First-principles data

SiO2 [P6222], -4.5% uniaxial strain along [1-100], other dimensions held by HSE06@PBE -> computed electronic band gap 7.53 eV; vs measured: unstrained SiO2 (P3121): band gap = 8.6 eV (XPS valence edge plus core-level electron energy loss onset)
NbMoCu<sub>3</sub>Al<sub>3</sub> [Pm] by PET-MAD-S 1.6 (machine-learned potential) (remark: without LO-TO splitting) -> maximum zone-center phonon frequency (no LO-TO splitting) 373 cm^-1
Tl<sub>2</sub>NiGaF<sub>7</sub> [Imma] by PBE+U -> magnetic moment 0.00 μB/atom
MnSbS<sub>3</sub> [R-3] by optB88-vdW+U -> max. atomic spin moment m<sub>s</sub> 3.678 Bohr magnetons
cubic Laves phase Au<sub>2</sub>Na by DFT (PBE) -> a 7.936 Å, density 11.08 g/cm3, mean nearest-neighbour distance 2.967 Å, min. Na–1NN distance 3.290 Å, first-shell Na bond distance (max.) 3.436 Å; vs measured: a = 7.81 Å (Cu2Mg type (C15))
In<sub>4</sub>AsN<sub>3</sub> [P-43m] by PET-MAD-S 1.6 (machine-learned potential) -> lowest zone-centre optic mode frequency (negative when imaginary) 89.40 cm^-1
CaIn<sub>2</sub>Si<sub>2</sub> [P4mm] by r2SCAN meta-GGA -> a 4.387 Å, c lattice constant 7.238 Å, density 3.885 g/cm3, mean nearest-neighbour distance 2.786 Å, min. Si–1NN distance 2.693 Å, first-shell Si bond distance (max.) 3.214 Å
SnGeSeTe [Pm], [100]–[010] shear strain: +5.4% by DFT-LDA -> E<sub>strained</sub> − E<sub>unstrained</sub> 10.64 meV/atom, shear stress 2.451 GPa
orthorhombic SiSe<sub>2</sub> [Ibam], +3% (100) biaxial strain by rev-vdW-DF2 (remark: without LO-TO splitting) -> maximum zone-center phonon frequency (no LO-TO splitting) 472 cm^-1; vs measured: unstrained SiSe2 (bulk chain structure of edge-sharing tetrahedra, Ibam): highest zone-centre phonon = 515 cm⁻¹ (Raman)
Li<sub>2</sub>AgP [P6<sub>3</sub>/mmc], at 1.5 GPa by DFT (PBE) -> N(E) within ~0.2 eV of E<sub>F</sub> 0.072 states/eV per atom
YAlN<sub>2</sub> [R-3m] by DFT (PBEsol) -> B<sub>0</sub> 198 GPa
Bi<sub>2</sub>Te<sub>3</sub> [R-3m], +1.6% (0001) biaxial strain by DFT (PBE) -> computed electronic band gap 0.17 eV; vs measured: unstrained Bi2Te3 (rhombohedral tetradymite, R-3m): band gap = 0.13 eV (earlier experiments)
SiGe [P63/mmc] by DFT (PBEsol) -> hole effective mass (harmonic mean over directions) 0.179 m_0
Mn<sub>2</sub>HgSn [Pmmm], +3% (100) biaxial strain by DFT (PBE) -> a 3.023 Å, unit-cell parameter b 3.889 Å, c lattice constant 6.312 Å, density 9.604 g/cm3, mean nearest-neighbour distance 2.918 Å, min. Sn–1NN distance 2.910 Å
MoSSe [P-6m2], +2% biaxial strain in the (0001) plane, other dimensions held by MACE-MPA-0+D3(BJ) (machine-learned potential) -> E<sub>strained</sub> − E<sub>unstrained</sub> 12.85 meV/atom, mean biaxial stress (tension positive) 5.101 GPa
ZrTi<sub>4</sub>N<sub>5</sub> [R-3m] by DFT (PBE) -> a 3.057 Å, c lattice constant 37.45 Å, density 5.797 g/cm3, mean nearest-neighbour distance 2.148 Å